When Li2ScPaS4 (P2/m) is calculated with r2SCAN, the sizes of spin moments (with spin-orbit coupling, Sc) is 0.21 μB and the sizes of spin moments (with spin-orbit coupling, Pa) is 0.91 μB.
When YMg2Ru (Cmcm) is calculated with r2SCAN, the plasma frequency is 3.87 eV, the rms Fermi velocity is 4.49 ×10⁵ m/s, the resistivity times mean free path is 16.0 ×10⁻¹⁶ Ω m², the lowest plasma frequency is 3.65 eV, the highest plasma frequency is 4.05 eV and the resistivity times mean free path along best axis is 13.3 ×10⁻¹⁶ Ω m².
When Nb2Ni3Ru3 (Pmmm) is calculated with r2SCAN (remark: metallic, and in good metals electrons carry most of the heat), the bulk over shear modulus is 2.08, the longitudinal sound speed is 6.34 km/s, the transverse sound speed is 3.43 km/s, the mean sound speed is 3.83 km/s, the Debye temperature is 481 K and the minimum lattice thermal conductivity is 1.3 W/(m K).
Experiment gives EuZrS3 (Pnma) a volume of 22.28 Å³/atom (296 K, diffraction). When EuZrS3 (Pnma) is calculated with r2SCAN, the volume is 22 Å³/atom.
When Ca3NiAu (C2/m) is calculated with r2SCAN, the volume is 26 Å³/atom.
When GdPtSbO6 (P312) is calculated with r2SCAN, the electron mass (in the ab plane) is 2.6 m_e and the electron mass (along c) is 3.6 m_e.
When Ta4NbIn (C2/m) is calculated with r2SCAN, the absorption of a small sphere in water (400 to 700 nm) is 12 μm²/μm³ and the absorption of a small sphere in water (700 to 1350 nm) is 4.0 μm²/μm³.
When SrLa2Co3O9 (P1) is calculated with r²SCAN+U, the other spins edge below the valence band top is 0.06 eV and the other spins edge above the conduction band bottom is 0.63 eV.
When PtCr2Te6 (P-31m) is calculated with r²SCAN+rVV10, the field gradient Vzz (Cr) is 1.02 ×10²¹ V/m², the field gradient's asymmetry (Cr) is 0.00, the quadrupole coupling size (Cr) is 3.70 MHz, the highest NQR line (Cr) is 1.85 MHz, the field gradient Vzz (Te) is 29.4 ×10²¹ V/m² and the field gradient's asymmetry (Te) is 0.20.
When Mg3Pd4Al2 (P-3m1) is calculated with r2SCAN, the absorption of a small sphere in water (400 to 700 nm) is 34 μm²/μm³ and the absorption of a small sphere in water (700 to 1350 nm) is 2.5 μm²/μm³.
When Mn(AsF6)2 (I-42d) is calculated with r²SCAN+U shifted to the HSE06 gap, the refractive index at 589 nm (across c) is 1.41 and the refractive index at 589 nm (along c) is 1.42.
We ran r2SCAN on Na2Mo2O7 (P-1) and found that its nearest neighbours (Mo–O) is 1.73 Å and its nearest neighbours (Na–O) is 2.26 Å.
We ran r2SCAN on HfTiSbAs (P-3m1) and found that its electrons per atom (filled shells, Hf 5d) is 3.2, its band centre from the Fermi level (filled shells, Hf 5d) is -3.13 eV, its electrons per atom (filled shells, Ti 3d) is 3.0, its band centre from the Fermi level (filled shells, Ti 3d) is -2.18 eV, its electrons per atom (filled shells, Sb 5s) is 1.5 and its band centre from the Fermi level (filled shells, Sb 5s) is -9.97 eV.
We ran r2SCAN on C2H2KN9 (P21/c) and found that its r2SCAN gap without the coupling is 3.87 eV.
We ran r2SCAN on Ti5NbZn2 (I4/mmm) and found that its quadrupole coupling size (Zn) is 10.9 MHz and its highest NQR line (Zn) is 3.28 MHz.
When Ti3PtN (Cmcm) is calculated with r2SCAN, the reflectance (450 nm) is 47 %, the reflectance (550 nm) is 55 %, the reflectance (633 nm) is 56 % and the reflectance (650 nm) is 56 %.